HSE06 run on BiNaO3 in R3c finished: calculated minimum direct band gap = 1.41 eV
PBE run on ZnKSb in P6_3/mmc finished: calculated minimum direct band gap = 0.43 eV
HSE06 run on CaN2H4 in I-42d finished: calculated minimum direct band gap = 4.00 eV
r2SCAN+rVV10 run on KSi3P3 in P2/m, spin polarisation off finished: calculated minimum direct band gap = 1.74 eV
HSE06 run on ErNaCl4 in P2/c (remark: 4f levels left out) finished: calculated minimum direct band gap = 6.35 eV
r2SCAN+rVV10 run on MgPbCl6 in P312 finished: calculated minimum direct band gap = 1.89 eV
r2SCAN run on Li2NaAs in P6_3/mmc finished: calculated minimum direct band gap = 0.56 eV
HSE06 run on ZnO in F-43m finished: calculated minimum direct band gap = 2.40 eV [expt.: band gap 3.27 eV (zinc blende)]
HSE06+D3 run on Al2Cu2SeS3 in C2 finished: calculated minimum direct band gap = 2.95 eV, mass per unit volume = 3.97 g/cm3, decomposition energy (negative if stable) = 5 meV/atom
HSE06 run on HfSiS4 in C2/m finished: calculated minimum direct band gap = 2.25 eV
HSE06 run on CdO in Fm-3m finished: calculated minimum direct band gap = 2.35 eV [expt.: smallest direct gap 2.3 eV (approximate)]
HSE06 run on ZnAg2Br4 in Fddd finished: calculated minimum direct band gap = 3.14 eV
HSE06 run on RuBa2H6 in Fm-3m finished: calculated minimum direct band gap = 3.43 eV
HSE06 run on NbGaPbO6 in P312 finished: calculated minimum direct band gap = 2.95 eV
r2SCAN+rVV10 run on rock-salt PbSe finished: calculated minimum direct band gap = 0.57 eV [expt.: smallest direct gap 0.29 eV (rocksalt, 300 K)]
HSE06 run on Bi2SiO5 in Cmc21 finished: calculated minimum direct band gap = 4.02 eV
HSE06 run on Ir2ZnSe4 in Fd-3m finished: calculated minimum direct band gap = 1.69 eV
r2SCAN run on VBa2NaO5 in P2_1/m finished: calculated minimum direct band gap = 2.18 eV
HSE06 run on In2BaO4 in P2_1/m finished: calculated minimum direct band gap = 3.74 eV [expt.: In2BaO4 (monoclinic, P21/c): band gap 2.8 eV (powder, diffuse reflectance)]
HSE06 run on stishovite (SiO2) finished: calculated minimum direct band gap = 7.73 eV [expt.: optical gap 8.75 eV (single crystal, 290 K, optical absorption threshold)]
r2SCAN run on SnSrF6 in R-3 finished: calculated minimum direct band gap = 6.20 eV
r2SCAN+U run on BiCoO3 in P21/m finished: calculated minimum direct band gap = 2.18 eV
r2SCAN run on CsLiF2 in C2/c finished: calculated minimum direct band gap = 7.43 eV
HSE06 run on BeGeCl4 in P2_1/m finished: calculated minimum direct band gap = 4.38 eV
r2SCAN run on MgEuF4 in Cmc2_1 finished: calculated minimum direct band gap = 0.66 eV
HSE06+D3 run on ZrS2Cl2 in P2_1/c finished: calculated minimum direct band gap = 2.50 eV, mass per unit volume = 3.16 g/cm3
r2SCAN run on CeLi2P2 in P-3m1 finished: calculated minimum direct band gap = 0.95 eV
HSE06 run on TlCdCl3 in Pnma finished: calculated minimum direct band gap = 4.29 eV
HSE06 run on MgCsH3 in R-3m finished: calculated minimum direct band gap = 4.26 eV
HSE06 run on Ti2Pr2O5S2 in I4/mmm (remark: 4f levels left out) finished: calculated minimum direct band gap = 2.06 eV
HSE06 run on PdLa2BaO5 in P4/mbm finished: calculated minimum direct band gap = 4.30 eV
HSE06 run on TlAgTe in Pnma finished: calculated minimum direct band gap = 1.22 eV